TaNi3Ir4(114) (I4/mmm) / r²SCAN / work function 5.12 eV
ZrFeSi2 (Cmce) / r²SCAN / energy of formation -0.61 eV per atom
LiThCu4 (F-43m) / r²SCAN / net moment 0.00 μB per atom
LuTaGe (P4/nmm) / r²SCAN / shear modulus 62 GPa / Young's modulus 160 GPa
NiIr3(111) (I4/mmm) / r²SCAN / work function 5.05 eV
MnWO4 (P2/c) / HSE / net moment 0.00 μB per atom
Ca2PdIn8 (P4/mmm) / r²SCAN / shear modulus 26 GPa / Young's modulus 67 GPa
NaIn7Te4Se16 (I-4) / r²SCAN+rVV10 / energy of formation -0.45 eV per atom
PdIn7Se20 (P1) / r²SCAN+rVV10 / volume 27.9 Å³ per atom
Dy6RuCd5 (Cmmm) / r²SCAN / volume 24.4 Å³ per atom
Ag4HgGe2S7 (Cc) / HSE / calculated least direct gap 1.68 eV
Rb2Te3O7(001) (P-1) / G₀W₀@r²SCAN, with the vacuum from r²SCAN (remark: about 0.7 eV more on a face of like energy) / electron affinity by G0W0 0.89 eV / ionisation energy by G0W0 at the most stable face 6.16 eV
Bi24SnGeO40 (P23) / r²SCANh / calculated band gap with spin-orbit coupling 3.28 eV / density 9.14 g/cm³ / energy above competing phases 9 meV/atom
CaCdGe (P-62m) / r²SCAN / bulk modulus 56 GPa
olivine-type LiInSiO4 / r²SCAN / density 4.60 g/cm³ / energy above competing phases -10 meV/atom / cohesive energy 5.36 eV/atom
Cd2GeS4 (I-42m) / HSE / volume 25.7 Å³ per atom
zinc-blende GaAs (F-43m) / HSE / calculated least direct gap 1.45 eV [experiment: band gap = 1.42 eV (sphalerite, 298 K)]
Y3WO7 (C2221) / r²SCAN / density 6.51 g/cm³ / energy above competing phases 52 meV/atom / cohesive energy 7.05 eV/atom
Lu7Y8InO16(O2)8 (Cm) / r²SCAN / shear modulus 69 GPa / Young's modulus 181 GPa
Mn5Fe5Si6 (Amm2), spin-unpolarized / r²SCAN / energy of formation -0.05 eV per atom
Zr3Ga3Al(010) (Cmcm) / r²SCAN / surface energy 1.15 J/m²
orthorhombic CaTiO3(001) / r²SCAN / adsorption energy of whole H2O in the try's functional -0.96 eV
TmAl3(BO3)4 (R32) / r²SCAN+rVV10 / volume 8.8 Å³ per atom [experiment: volume = 8.96 Å³/atom (293 K, diffraction)]
Ca3SbN(110) (Pm-3m) / r²SCAN / surface energy 1.01 J/m²